Computed values

With HSE06+D3, we obtain for monoclinic benzene (C6H6) in P21/c a theoretical band-gap energy of 5.4 eV.
Measurements on Mn3Sn2 (Pnma) find a = 7.555, b = 5.499, c = 8.584 Å (X-ray powder diffraction, on the paper's own axes). With DFT (PBEsol), we obtain for Mn3Sn2 in Pnma (-0.75% biaxial strain in the (001) plane) an a of 7.203 Å, a lattice parameter b of 5.237 Å, a lattice parameter c of 8.296 Å, a mass density of 8.539 g cm⁻³, a mean nearest-neighbor separation of 2.552 Å and a shortest Sn nearest-neighbour distance of 2.572 Å.
Calculations on AsOF in Cc (+3% biaxial strain in the (100) plane, other dimensions held) with r²SCAN+D3(BJ) yield an effective mass of electrons of 0.91 m_e.
With hybrid DFT (HSE06), we obtain for LuSeO3F in P-1 (remark: doubtful) a volume of 16 Å³ per atom.
Calculations on TiAgGa in P63/mmc with SCAN yield an electronic density of states near the Fermi level (within about 0.2 eV) of 0.840 states/eV per atom.
Calculations on Mn2FePtPd2 in P4mm with DFT (PBEsol) (remark: not the ground state) yield a net magnetization of 2.0 μB/atom.
With MACE-MPA-0 (machine-learned potential), we obtain for WPt7 in Fm-3m a ΔH_f of -0.1 eV/atom.
Calculations on ordered Mg0.5Cd0.5Se in P-6m2 with HSE03 yield a theoretical smallest direct gap of 1.403 eV.
With PET-OMAD-S (machine-learned potential), we obtain for RbAgHgSe2 in I-4m2 a compression modulus of 27 GPa.
Calculations on PbGe3Si14C2 in Pm (+2% biaxial strain in the (100) plane, other dimensions held) with PET-MAD-S 1.6 (machine-learned potential) yield a total energy per atom referenced to zero strain of 10.38 meV atom⁻¹ and a mean in-plane stress σ_∥ (positive = tensile) of 4.004 GPa.
With DFT (r2SCAN), we obtain for K2TiWN4 in I-4 an a of 5.750 Å, a lattice parameter c of 8.402 Å, a mass density of 4.374 g cm⁻³ and a mean nearest-neighbor separation of 2.120 Å.
With hybrid DFT (HSE06), we obtain for ordered ZnSe0.2Te0.8 in I-4 a mass density of 5.481 g cm⁻³, a mean nearest-neighbor separation of 2.572 Å, an a of 9.579 Å, a lattice parameter c of 6.051 Å and an average of the 4 shortest interatomic distances from the Se site of 2.495 Å.
Calculations on Na4ZnAs2 in R-3m with hybrid DFT (HSE06) yield a theoretical band-gap energy of 1.2 eV.
With DFT (LDA), we obtain for TiNbSe2Te2 in C2/m (remark: doubtful: it includes the strain energy of another functional's geometry) a ΔH_f of -0.7 eV/atom.
Calculations on ordered Ca2IrPtAl0.5Ga0.5 in C2 with MACE-MPA-0 (machine-learned potential) yield a ΔH_f of -0.8 eV/atom.
With hybrid DFT (HSE06), we obtain for MgPd6In in P4/mmm a ν_VRH of 0.424, an aggregate compressional wave velocity V_P of 4.077 km s⁻¹, a transverse sound velocity v_t of the polycrystalline aggregate of 1.481 km s⁻¹ and a θ_D from the mean sound velocity of 200.1 K.
With DFT (LDA), we obtain for NaZn2AlSe4 in Aem2 (remark: doubtful: it includes the strain energy of another functional's geometry) a ΔH_f of -0.8 eV/atom.
Calculations on Nb3Ru2Mo4 in P-3m1 with DFT (r2SCAN) yield a volume of 16 Å³ per atom.
With PET-OMAD-S (machine-learned potential), we obtain for BaNa2GeSSe3 in Cmc21 a compression modulus of 22 GPa.
With DFT (PBEsol), we obtain for ScGeIO6 in P312 (remark: doubtful: the cell's symmetry or starting geometry may have kept it from a lower structure) a theoretical smallest direct gap of 1.032 eV.
Calculations on IrCu5Al in R3m with DFT (LDA) (remark: doubtful: it includes the strain energy of another functional's geometry) yield a ΔH_f of 0.0 eV/atom.
With DFT (r2SCAN), we obtain for In4Al2N3As3 in P3m1 (at 6 GPa) a volume of 19 Å³ per atom.
Calculations on BaCa2Pb in Cmcm with SCAN (remark: doubtful: it includes the strain energy of another functional's geometry) yield a ΔH_f of -0.5 eV/atom.
When LiO (P63/mmc) is measured, the optical gap is 3.0 eV (powder, 295 K, UV/Vis diffuse reflectance). Calculations on Föppl-structure LiO with GW (G0W0 from PBE) yield a theoretical band-gap energy of 5.3 eV.